crystal  space group  system  observed  method  remark  result
SrCu2SiSe2Te2  C2, no. 5  -  -  PBEsol  doubtful  average ε_∞ 10.20; polarization-averaged long-wavelength refractive index 3.193
AlNi2  I4/mmm, no. 139  -  -  r2SCAN  -  density of states N(E) averaged over approximately E_F ± 0.2 eV 0.620 states/eV per atom; average v_F 3.848 10⁵ m/s
Ni4SnSiO8  F-43m  at 8 GPa  -  HSE06  without LO-TO splitting  ω_max(Γ) 828 cm⁻¹
Pt2AuZn3  P4/mmm  at 3 GPa  -  HSE06  -  average volume per atom 14.6 Å³/atom
Sr2GaSi  Amm2, no. 38  -  -  WC  -  density of states N(E) averaged over approximately E_F ± 0.2 eV 0.452 states/eV per atom; average v_F 3.110 10⁵ m/s
InSiTe2S  C2, no. 5  at 2 GPa  -  HSE06+D3(BJ)  -  theoretical E_g^dir 1.474 eV
InB4P5  R3m, no. 160  -  -  PBEsol  -  heat of formation -0.22 eV/atom
Ta2GeP  Pc  -  -  r2SCAN  -  calculated density 11.59 g/cm3; mean nearest-neighbour distance 2.544 Å; a 4.817 Å; lattice parameter b 4.812 Å; c-axis length 6.237 Å; lattice angle β of the conventional cell 112.6 deg
WRh3  P63/mmc, no. 194  -  -  RPA@r2SCAN  -  heat of formation -0.29 eV/atom
AgLiAl2Se4  I-4, no. 82  -  -  SOGGA  -  heat of formation -0.75 eV/atom
AlInGaBAs4  Pm, no. 6  -  -  HSE06  without LO-TO splitting  ω_max(Γ) 584 cm⁻¹
SrNi2P2  I4/mmm, no. 139  -  -  PBEsol  -  heat of formation -0.86 eV/atom
BaZn3Si  I4mm, no. 107  -  -  PBEsol  -  density of states N(E) averaged over approximately E_F ± 0.2 eV 0.410 states/eV per atom; G_VRH 38.32 GPa; polycrystalline Young's modulus (Hill) 95.23 GPa; elastic stiffness c11 114.2 GPa; elastic stiffness c12 23.55 GPa; elastic stiffness c13 48.14 GPa
HfPtSi  F-43m, no. 216  at 5 GPa  HfPtSi (Pnma) at ambient pressure: volume = 15.91 Å³/atom (diffraction)  SCAN+rVV10  -  average volume per atom 17.6 Å³/atom
Ru2Ir  P-6m2, no. 187  -  -  LDA  -  density of states N(E) averaged over approximately E_F ± 0.2 eV 0.802 states/eV per atom
MoSnPt2Se8  P2/m  -  -  r2SCAN+rVV10  -  density of states N(E) averaged over approximately E_F ± 0.4 eV 0.336 states/eV per atom
Nb3Mo2  Fmmm, no. 69  -  -  r2SCAN+rVV10+SOC  -  average volume per atom 16.8 Å³/atom
Ti3Se2S4  C2/m, no. 12  -  -  r2SCAN+D3(BJ)  -  theoretical bandgap 0.00 eV
PdAl2  I4/mmm, no. 139  -  -  r2SCAN  -  heat of formation -0.60 eV/atom
TaNb3Co4Ge4  P-43m, no. 215  -  -  PBEsol  -  heat of formation -0.57 eV/atom
Mg2TiSnO6  R3, no. 146  -  -  r2SCAN  -  calculated density 4.799 g/cm3; mean nearest-neighbour distance 1.971 Å; a 5.165 Å; c-axis length 13.98 Å; mean interatomic distance between magnesium and its 3 nearest neighbouring atoms 2.058 Å
palladium  -  +0.8% biaxial strain parallel to (110)  unstrained Pd (Fm-3m): volume = 14.71 Å³/atom (diffraction)  GFN1-xTB (tight binding)  -  average volume per atom 15.9 Å³/atom
YIn2Al  P4/mmm, no. 123  -  -  PET-OMAD-S (machine-learned potential)  -  elastic stiffness c44 45.65 GPa; Poisson's ratio (Voigt–Reuss–Hill average) 0.252; speed of sound (longitudinal, polycrystalline) 4.285 km s⁻¹; S-wave velocity of the polycrystalline material 2.467 km s⁻¹; elastic-constant Debye temperature T_D 290.7 K
Pt2CuAg5  I4/mmm, no. 139  -  -  PET-OMAD-S (machine-learned potential)  -  S-wave velocity of the polycrystalline material 1.849 km s⁻¹; elastic-constant Debye temperature T_D 248.6 K
ZrHfRu2  Fm-3m, no. 225  -  -  PBEsol  -  ρ(300 K) 6.7 μΩ cm
Pd5Al  P4/mmm  -  -  MS1  -  heat of formation -0.42 eV/atom
NaRhTe2  R-3m  -  -  HSE06  -  heat of formation -0.77 eV/atom
BaPdO3  P63/mmc, no. 194  -  -  vdW-DF-C09  -  average volume per atom 14.4 Å³/atom
HfSnPtSe6  R3, no. 146  at 3 GPa  -  HSE06+D3(BJ)  -  average volume per atom 21.8 Å³/atom
NaCuF2  R-3m, no. 166  -  -  G0W0+BSE  -  lowest direct exciton binding energy 2.385 eV; lowest optically allowed excitonic transition energy 4.676 eV; 589 nm refractive index with excitonic contributions included 1.700
cubic Laves phase TiCr2  -  +1% strain along [111], no Poisson relaxation  -  SCAN  -  density of states N(E) averaged over approximately E_F ± 0.2 eV 0.504 states/eV per atom
MgZn3Te4  P-43m  +1.5% biaxial strain in the (110) plane  -  r2SCAN  -  strain energy 3.585 meV per atom; ⟨σ_∥⟩ (tension positive) 1.267 GPa